Calculated properties

InAs7O12 in P1 by HSE06+D3(BJ) -> calculated bandgap 3.43 eV
MoNbHf4Se6Te6 in P1 by HSE06 -> calculated bandgap 0.00 eV
Hf5Fe4Cu in P4/mmm by GGA-PBEsol -> calculated bandgap 0.00 eV
hexagonal ZrO, biaxially strained by +0.5% in the (0001) plane by r²SCAN -> calculated bandgap 0.00 eV
Ba2UMnS6 in Fm-3m, +1.5% uniaxial strain along [110], other dimensions held by HSE06 -> calculated bandgap 1.29 eV
Sc2S3 in R-3m by LDA -> calculated bandgap 1.27 eV [expt.: Sc2S3 (Fddd): band gap = 2.8 eV]
NbLu3O7 in Cmcm by AM05 -> calculated bandgap 2.65 eV [expt.: NbLu3O7 (alloy, Fm-3m): band gap = 3.8 eV (absorption edge in optical transmission)]
C50H60N4S2 in P-1, P = 2 GPa by HSE06+D3(BJ) (remark: doubtful: the cell isn't fully relaxed) -> calculated bandgap 1.21 eV
GeSb2Te4 in I-4m2 by r²SCAN -> calculated bandgap 0.00 eV
GaAl3Ca2Se8 in Pm by GGA-PBEsol -> calculated bandgap 2.32 eV
In2CuAg2Ni in P3m1, biaxially strained by -4.5% in the (0001) plane by HSE06 -> calculated bandgap 0.00 eV
InGa2TeSe2 in P3m1, at 1 GPa by HSE06+D3 -> calculated bandgap 0.92 eV
AlFeRu2 in Fm-3m, biaxially strained by +1.6% in the (110) plane by HSE06 (remark: not the ground state) -> calculated bandgap 0.00 eV
alpha-ZrSi in Pnma by r²SCAN -> calculated bandgap 0.00 eV [expt.: band gap = 0 eV (B27, metallic, no gap)]
Ni13Pd3 in P-6m2, P = 2.5 GPa by HSE06 -> calculated bandgap 0.00 eV
SrB2PtO6 in R-3 by mBJ -> calculated bandgap 3.28 eV
fcc Ir in Fm-3m by MN12-SX -> calculated bandgap 0.00 eV [expt.: band gap = 0 eV (a metal, no gap)]
AuCs5AsP in R3m by LDA -> calculated bandgap 0.54 eV
NbTaZnBa3O9 in P3m1 by DD-PBE0 -> calculated bandgap 4.97 eV
Ir2Ru4Sc3Hf3 in P4/mmm by HSE06 -> calculated bandgap 0.00 eV
TaNaO2 in R3m by DD-r2SCANH -> calculated bandgap 2.57 eV
V3Fe in Pm-3n by OFR2 -> calculated bandgap 0.00 eV
Co5Cu3 in R-3m, +2.25% biaxial strain in the (0001) plane, other dimensions held by GGA-PBEsol -> calculated bandgap 0.00 eV
GaPdRhMn in F-43m by PBEsol+SOC -> calculated bandgap 0.00 eV
Pt4TiS4Se6 in P3m1, sheared by +4.5% between the [1-100] and [0001] axes by rev-vdW-DF2 -> calculated bandgap 0.00 eV
HfBi2BaO6 in R3 by r2SCANh -> calculated bandgap 3.98 eV
ZnCd2MgTe4 in R3m, R3m configuration, 40% heteroatomic pairs by HSE06 -> calculated bandgap 1.86 eV
RuMn2C6P6 in P-31m by GGA-PBEsol -> calculated bandgap 0.00 eV
SnReTeS2Se in Cm, biaxially strained by -3% in the (010) plane by HSE06 -> calculated bandgap 0.00 eV
Sc2LiAgSe4 in Ima2 by TASK -> calculated bandgap 1.34 eV
AuAgIn2 in P3m1, at 1 GPa by r²SCAN -> calculated bandgap 0.00 eV
GaAlIn2P2As2 in Cmm2 by B3LYP -> calculated bandgap 1.76 eV